Calculated properties

Within PBE+D3, InTe in R3m (remark: doubtful: the gap is so narrow that the bands may be crossed or inverted) is found to have a calculated band gap of 0.12 eV. As measured, InTe (tetragonal TlSe-type, I4/mcm) has a band gap of 0.4 eV (77 K, scanning tunnelling spectroscopy).